Simulation summary

AlNi3U2 (space group P6_3/mmc, #194), ε = +2.4% along [11-20], all other strain components zero by DFT (LDA) → net magnetization 0.3 μB per atom
CoPtPd5 (space group R3m) by DFT-r2SCAN → net magnetization 0.6 μB per atom
inverse Heusler CoFe2Si, +1% (001) biaxial strain by DFT-HSE06 (remark: doubtful: the run may have ended in a false, metastable or unconverged electronic or spin state) → net magnetization 1.6 μB per atom [measured: unstrained CoFe2Si (F-43m): saturation moment per atom 1.3 μB (polycrystal, 1.8 K, SQUID magnetometry)]
Cu7Mn (space group I4/mmm, #139), at the lattice parameters of MnPt7 by DFT-r2SCAN → net magnetization 0.0 μB per atom
VSnPtSe6 (space group Cm), spins ferromagnetic by HSE06+D3(BJ) → net magnetization 0.2 μB per atom
LaMnNSi (space group P4/nmm, #129), AFM, alternating (001) planes by DFT-PBEsol → net magnetization 0.0 μB per atom
C12H36Br2P4Tc (space group I-42m, #121), at a pressure of 3 GPa by r2SCAN+rVV10 → net magnetization 0.0 μB per atom
NiPt3 (space group P6_3/mmc, #194), at a pressure of 8 GPa by vdW-DF-cx → net magnetization 0.2 μB per atom
MnGaAl3 (space group Imma), spins alternating (110) planes by SOGGA → net magnetization 0.0 μB per atom
CoNi3Si4Y2 (space group P-4m2, #115) by DFT-r2SCAN → net magnetization 0.1 μB per atom
Fe2Mn5Ni7 (space group P4/mmm, #123), +3.6% biaxial strain parallel to (001), zero out-of-plane strain by DFT-r2SCAN → net magnetization 2.3 μB per atom
TbHO2 (space group P21/m) by DFT-HSE06 → net magnetization 1.5 μB per atom
UAu2 (space group P6/mmm) by DFT-HSE06 (remark: not the ground state; doubtful: it relaxed to a cell whose proportions differ from the given one's by over 8%) → net magnetization 0.8 μB per atom
GeNi8 (space group I4/mmm, #139) by DFT-PBEsol → net magnetization 0.3 μB per atom
AlLa2NiO6 (space group R-3, #148) by DFT-HSE06 → net magnetization 0.1 μB per atom
BaFeO6Se (space group C2, #5), parallel spins by DFT-HSE06 → net magnetization 0.2 μB per atom
EuHg4Sn4Sr (space group P4mm, #99) by DFT-PBEsol → net magnetization 0.7 μB per atom
Co4FeZr (space group F-43m, #216) by DFT-PBEsol → net magnetization 1.2 μB per atom
FePd3Pt5 (space group Imm2, #44), ferromagnetic by DFT-HSE06 → net magnetization 0.8 μB per atom
iron monostannide (space group P6/mmm, #191) by PBEsol+SOC → net magnetization 0.8 μB per atom
FeGa2MnNi4 (space group P4/mmm, #123), +2% [001] uniaxial strain by HISS (remark: doubtful: it relaxed to a cell whose proportions differ from the given one's by over 8%) → net magnetization 1.2 μB per atom
Mn3GeSn2 (space group P6/mmm), spins ferromagnetic by MGGAC → net magnetization 1.5 μB per atom
HfVSe4 (space group P21/m), spins ferromagnetic by MVS → net magnetization 0.2 μB per atom
CoNi16Ru (space group C2/m, #12), at the lattice parameters of CoRuCu16 by DFT-PBEsol → net magnetization 0.7 μB per atom